Calculated properties

- SrLaAu2P2 (space group P-3m1), -2.4% uniaxial strain along [11-20]: r2SCAN average transverse strain 0.764 %
- magnesium orthogermanate (Mg2GeO4) (space group Fd-3m), +1.5% uniaxial strain along [001]: vdW-DF2 (remark: without LO-TO splitting) ω_max(Γ) 673 cm-1 [observed: unstrained Mg2GeO4 (Fd-3m): highest zone-centre phonon 777 cm⁻¹ (powder, Raman)]
- LaMo2Si2C (space group P4/mmm): PBEsol+SOC theoretical E_gap 0.00 eV
- In6Bi3Te2Se (space group C2/m): PBEsol volume 28.7 Å³ per atom
- NaLuPo2 (space group R-3m), +2.4% uniaxial strain along [11-20]: HSE06 theoretical lowest direct bandgap 1.959 eV
- Zr2InAs (space group R3m): r2SCAN volumetric mass density 6.865 g/cm3, mean NN distance 2.754 angstrom, lattice constant a 3.658 angstrom, c-axis length 23.31 angstrom, mean distance d_avg of the 6 nearest atoms from the As site 2.635 angstrom
- La6AlInC2 (space group Fm-3m): TPSS volume 28.2 Å³ per atom
- ScTiB4 (space group P6/mmm), 2 + 2 superlattice: r2SCAN+D3(BJ)-ATM average DOS within approximately ±0.4 eV of the Fermi level 0.214 states/eV per atom
- GeSi7 (space group P-43m), -1.2% uniaxial strain along [111]: r2SCAN strain energy E_s 1.781 meV/atom, tension-positive uniaxial stress -2.292 GPa
- Hg4STe3 (space group P3m1): r2SCAN volume 33.1 Å³ per atom
- Ca2Ta2O7 (space group Fd-3m), -1.5% uniaxial strain along [111]: r2SCAN lattice constant a 10.40 angstrom, volumetric mass density 6.540 g/cm3, mean NN distance 2.043 angstrom, shortest center-to-vertex distance in the O coordination polyhedron 1.958 angstrom, first-shell O bond distance (max.) 2.257 angstrom, average transverse strain 0.324 % [observed: unstrained Ca2Ta2O7 (pyrochlore, Fd-3m): a = 10.42 Å]
- L10 NiFe (space group P4/mmm), +3% uniaxial strain along [100]: LDA average DOS within approximately ±0.2 eV of the Fermi level 0.777 states/eV per atom, mean magnitude of the group velocity on the Fermi surface 3.697 10⁵ m/s, spin polarization near the Fermi level -8.25 %, largest atomic spin magnetic moment 2.334 Bohr magnetons, tension-positive uniaxial stress 8.450 GPa [observed: unstrained Fe0.5Ni0.5 (alloy, Fm-3m): ordered moment 2.54 μB (single crystal, for Fe, 300 K, disordered, neutron scattering)]
- TaZr2TiN4 (space group Pmm2): PBEsol+DMFT max. long-lived d moment (PM state) 0.113 Bohr magnetons, largest instantaneous d-electron local moment 1.445 Bohr magnetons, quasiparticle mass renormalization 1.084
- PSCl (space group P3m1): HSE06+D3(BJ) (remark: without LO-TO splitting) ω_max(Γ) 467 cm-1
- divanadium trisulfide (V2S3) (space group R-3c): PBEsol lowest zone-center optical phonon frequency (negative if imaginary) 139.7 cm-1
- Ca2AgInTe4 (space group I-42m): PET-MAD-S 1.6+D3(BJ) (machine-learned potential) (remark: without LO-TO splitting) ω_max(Γ) 214 cm-1
- LaSc2In3 (space group P4/mmm): vdW-DF-cx average DOS within approximately ±0.4 eV of the Fermi level 0.805 states/eV per atom
- CuAu2In (space group P4/mmm): LDA (remark: doubtful: it includes the strain energy of another functional's geometry) formation energy per atom -0.10 eV/atom
- trisilver arsenate (Ag3AsO4) (space group P-43n): TPSS volume 14.7 Å³ per atom [observed: volume 14.31 Å³/atom (diffraction)]
- Mg4BiSbAs2O12 (space group Amm2): r2SCAN volume 13.0 Å³ per atom
- SnGe6Si (space group P3m1): mBEEF (remark: doubtful: it includes the strain energy of another functional's geometry) formation energy per atom 0.07 eV/atom
- HfTaF6 (space group Fm-3m), on the lattice of HfVF6: r2SCAN (remark: doubtful: a missing or small moment may come from starting with too little spin, or none) mean NN distance 2.023 angstrom, mean distance d_avg of the 6 nearest atoms from the Ta site 2.043 angstrom
- MnAsS4 (space group C2/m): rev-vdW-DF2 average DOS within approximately ±0.2 eV of the Fermi level 0.195 states/eV per atom, spin polarization near the Fermi level -27.43 %, largest atomic spin magnetic moment 2.360 Bohr magnetons
- K2ZnGeO4 (space group I-4), on the lattice of K2CdGeO4: DD-r2SCANH theoretical lowest direct bandgap 6.229 eV